Simulation summary

1. SiGe (Imm2): PET-OMAD-S (machine-learned potential) G_VRH 36.14 GPa, E_Hill 92.69 GPa, polycrystalline Poisson's ratio ν (Hill average) 0.282, HV (empirical estimate) 5.458 GPa, vL (polycrystal) 5.654 km s⁻¹, speed of sound (shear waves, polycrystal) 3.115 km s⁻¹
2. InSc2AlN4 (P-4m2): MACE-MPA-0 (machine-learned potential) G_VRH 46.55 GPa, E_Hill 125.5 GPa, elastic tensor component C11 246.2 GPa, elastic tensor component C12 89.69 GPa, elastic tensor component C13 120.4 GPa, elastic tensor component C33 135.8 GPa
3. FeNiTi2O6 (R3): PET-OMat-S (machine-learned potential) G_VRH 62.47 GPa, E_Hill 166.4 GPa, elastic tensor component C11 289.3 GPa, elastic tensor component C12 148.1 GPa, elastic tensor component C13 101.8 GPa, elastic tensor component C33 226.7 GPa
4. SnPbSi14 (P-42m): GGA-PBEsol (remark: doubtful) G_VRH 45.07 GPa, E_Hill 114.3 GPa, elastic tensor component C11 130.1 GPa, elastic tensor component C12 58.41 GPa, elastic tensor component C13 57.78 GPa, elastic tensor component C33 130.6 GPa
5. In3PAs2 (I-4m2): GGA-PBE G_VRH 26.76 GPa, E_Hill 68.48 GPa, elastic tensor component C11 93.12 GPa, elastic tensor component C12 22.61 GPa, elastic tensor component C13 39.85 GPa, elastic tensor component C33 74.72 GPa
6. Ti2VMn2Zn3 (Amm2): MACE-MPA-0 (machine-learned potential) G_VRH 47.68 GPa, E_Hill 124.0 GPa
7. zinc-blende InAs (F-43m): revTPSS G_VRH 24.88 GPa, E_Hill 64.63 GPa, elastic tensor component C11 74.89 GPa, elastic tensor component C12 42.91 GPa, elastic tensor component C44 33.46 GPa, polycrystalline Poisson's ratio ν (Hill average) 0.299 [measured: shear modulus 28 GPa, Young's modulus 74 GPa, C11 83.29 GPa (zincblende, 298 K, n-type, ultrasound), C12 45 GPa (cubic, single crystal, 298 K, adiabatic), C44 39.59 GPa (zinc blende, 300 K), Poisson's ratio 0.282 (isotropic average of measured elastic constants)]
8. Pt3Zn3AlIn (Amm2): MACE-MPA-0 (machine-learned potential) G_VRH 27.14 GPa, E_Hill 75.97 GPa
9. cubic perovskite CsCaCl3 (Pm-3m): MACE-MPA-0 (machine-learned potential) G_VRH 12.24 GPa, E_Hill 31.24 GPa, elastic tensor component C11 49.24 GPa, elastic tensor component C12 10.31 GPa, elastic tensor component C44 8.89 GPa, polycrystalline Poisson's ratio ν (Hill average) 0.276
10. Mn6Zn2CSe (P4/mmm): MACE-MPA-0 (machine-learned potential) G_VRH 35.52 GPa, E_Hill 94.87 GPa, elastic tensor component C11 244.1 GPa, elastic tensor component C12 15.04 GPa, elastic tensor component C13 31.17 GPa, elastic tensor component C33 221.4 GPa
11. Ge3Sb4 (P31c): MACE-MPA-0 (machine-learned potential) G_VRH 6.55 GPa, E_Hill 18.27 GPa, elastic tensor component C11 37.27 GPa, elastic tensor component C12 27.87 GPa, elastic tensor component C13 20.17 GPa, elastic tensor component C33 48.57 GPa
12. HfTi3Nb2N6 (P4/mmm): PET-OMat-S (machine-learned potential) G_VRH 131.0 GPa, E_Hill 337.8 GPa, elastic tensor component C11 453.6 GPa, elastic tensor component C12 232.8 GPa, elastic tensor component C13 135.2 GPa, elastic tensor component C33 493.6 GPa
13. BaTiTe2H2 (Pmm2): PET-OMat-S (machine-learned potential) G_VRH 31.86 GPa, E_Hill 79.82 GPa
14. ordered HgS0.5Se0.5 (P3m1): WC (remark: doubtful) G_VRH 11.14 GPa, E_Hill 31.32 GPa, elastic tensor component C11 69.98 GPa, elastic tensor component C12 50.87 GPa, elastic tensor component C13 42.97 GPa, elastic tensor component C33 82.98 GPa
15. SnSi5 (I-4m2): GFN1-xTB (tight binding) G_VRH 36.69 GPa, E_Hill 95.64 GPa, elastic tensor component C11 138.2 GPa, elastic tensor component C12 40.50 GPa, elastic tensor component C13 63.04 GPa, elastic tensor component C33 120.0 GPa
16. ordered GaTe0.25Se0.5S0.25 (P3m1): PET-OMat-S+D3(BJ) (machine-learned potential) G_VRH 17.45 GPa, E_Hill 43.97 GPa, elastic tensor component C11 86.09 GPa, elastic tensor component C12 23.18 GPa, elastic tensor component C13 10.09 GPa, elastic tensor component C33 39.52 GPa